First-principles data

| Formula | Symmetry | Case | Theory | Result | measured |
|---|---|---|---|---|---|
| monoclinic yttrium aluminum telluride (YAlTe<sub>3</sub>) | #11 | - | HSE06 | calculated smallest direct gap 1.739 eV | - |
| GaSiCN | P3m1 | on the lattice of AlSiCN | HSE06 | calculated smallest direct gap 4.499 eV | - |
| rhombohedral CaGeF<sub>6</sub> | #148 | on the lattice of SrGeF6 | PBEsol | calculated smallest direct gap 6.157 eV | - |
| rhombohedral CsMgN<sub>3</sub>O<sub>6</sub> | #146 | - | PBE0 | calculated smallest direct gap 5.521 eV | - |
| rhombohedral boron nitride | - | -2% uniaxial strain along [11-20] | GFN1-xTB (tight binding) | calculated smallest direct gap 4.070 eV | BN (hexagonal (h-BN), P63/mmc): smallest direct gap 6.4 eV (film, 300 K, photocurrent spectroscopy) |
| Ti2PtNiGe2 | R3m | - | HSE06 | calculated smallest direct gap 1.702 eV | - |
| orthorhombic potassium platinum selenide (K<sub>2</sub>PtSe<sub>2</sub>) | #71 | +2.25% shear strain between [100] and [010] | WC | calculated smallest direct gap 1.443 eV | - |
| 2H-elemental silicon | - | +2% biaxial strain in the (11-20) plane, other dimensions held | PBEsol | calculated smallest direct gap 0.852 eV | unstrained Si (phase not stated): smallest direct gap 3.4 eV (4.2 K, at the Γ point) |
| monoclinic SrPb<sub>2</sub>O<sub>2</sub>I<sub>2</sub> | #12 | +3% biaxial strain in the (001) plane | LDA | calculated smallest direct gap 2.368 eV | - |
| orthorhombic cadmium zinc selenide (CdZn<sub>2</sub>Se<sub>3</sub>) | #44 | at 4 GPa | HSE06 | calculated smallest direct gap 2.182 eV | - |
| orthorhombic sodium palladium oxide (Na<sub>2</sub>Pd<sub>3</sub>O<sub>4</sub>) | #71 | +1% uniaxial strain along [001] | HSE06 | calculated smallest direct gap 1.960 eV; energy relative to the unstrained cell 0.390 meV/atom; uniaxial stress, positive in tension 1.008 GPa | - |
| rhombohedral yttrium tungsten nitride (YWN<sub>3</sub>) | #161 | -3% uniaxial strain along [11-20] | DD-PBE0+SOC | calculated smallest direct gap 1.976 eV | - |
| orthorhombic Mg<sub>2</sub>CdSe<sub>2</sub>Te | #36 | -3% uniaxial strain along [100] | HSE06 | calculated smallest direct gap 2.675 eV | - |
| chalcostibite CuSbS2 | Pnma | +2.4% biaxial strain in the (100) plane | HSE06 | calculated smallest direct gap 1.341 eV | unstrained CuSbS2 (orthorhombic chalcostibite, Pnma): smallest direct gap 1.41 eV (powder, UV-VIS-NIR diffuse reflectance) |
| tetragonal lithium barium phosphide (Li<sub>2</sub>BaP<sub>2</sub>) | #139 | - | MN15 | calculated smallest direct gap 2.235 eV | - |
| rhombohedral HgSiF<sub>6</sub> (mercuric fluorosilicate) | #148 | - | PBE0 | calculated smallest direct gap 6.348 eV; shear modulus (Hill average) 14.07 GPa; Young's modulus (Hill average) 34.16 GPa; elastic constant C11 34.95 GPa; elastic constant C12 1.02 GPa; elastic constant C13 18.16 GPa | - |
| orthorhombic cesium cadmium telluride (Cs<sub>2</sub>CdTe<sub>2</sub>) | #72 | - | rev-vdW-DF2 | calculated smallest direct gap 1.807 eV | - |
| rhombohedral indium gallium oxide (InGaO<sub>3</sub>) | #161 | +1.5% biaxial strain in the (0001) plane | HSE06 | calculated smallest direct gap 3.319 eV | unstrained InGaO3 (β-Ga2O3 type, C2/m): band gap 3.3 eV (approximate) |
| rhombohedral TaS<sub>2</sub>H | #160 | - | DSH | calculated smallest direct gap 3.165 eV | - |
| orthorhombic LaLuO<sub>3</sub> (lanthanum lutetium oxide) | #62 | +2% uniaxial strain along [100] | HSEsol | calculated smallest direct gap 6.205 eV | LaLuO3 (Pnma): optical gap 5.6 eV (at an unstated temperature, on a single crystal) |
| tetragonal Ga<sub>4</sub>Al<sub>2</sub>P<sub>3</sub>As<sub>3</sub> | #115 | +3% uniaxial strain along [100] | HSE06 | calculated smallest direct gap 1.849 eV | - |
| Bi2O2Se | I4/mmm | - | BEEF-vdW | calculated smallest direct gap 1.289 eV | - |
| trigonal tin silicide (SnSi<sub>3</sub>) | #164 | at 6 GPa | HSE06 | calculated smallest direct gap 0.774 eV | - |
| orthorhombic potassium lithium fluoride (KLi<sub>2</sub>F<sub>3</sub>) | #71 | +1.6% biaxial strain in the (010) plane, other dimensions held | evGW0@PBEsol | calculated smallest direct gap 11.54 eV | - |
| cubic strontium calcium scandium oxide (SrCaSc<sub>4</sub>O<sub>8</sub>) | #216 | +1.5% biaxial strain in the (110) plane | PBEsol | calculated smallest direct gap 3.881 eV | - |
| rhombohedral strontium bismuth oxide (SrBi<sub>2</sub>O<sub>4</sub>) | #166 | +3% uniaxial strain along [11-20] | HSE06+D3(BJ) | calculated smallest direct gap 3.558 eV | - |
| monoclinic gold aluminum sulfide (AuAlS<sub>2</sub>) | #13 | +2.25% uniaxial strain along [001] | N12 | calculated smallest direct gap 1.728 eV | - |
| orthorhombic InSbS<sub>3</sub> | #31 | - | r²SCAN+rVV10 | calculated smallest direct gap 1.001 eV | - |
| orthorhombic MgCd<sub>2</sub>Se<sub>2</sub>Te | #44 | - | HSE06 | calculated smallest direct gap 1.907 eV | - |
| NaAsSe2 | R-3m | - | LDA | calculated smallest direct gap 1.301 eV | NaAsSe2 (Pc): band gap 1.75 eV (powder, optical absorption edge) |
| rhombohedral lutetium bismuth oxide (LuBiO<sub>3</sub>) | #148 | at 2 GPa | PBE0 | calculated smallest direct gap 4.324 eV | - |
| monoclinic silver lanthanum yttrium selenide (Ag<sub>2</sub>LaYSe<sub>4</sub>) | #10 | on the lattice of Na2LaYSe4 | r²SCAN0 | calculated smallest direct gap 3.729 eV | - |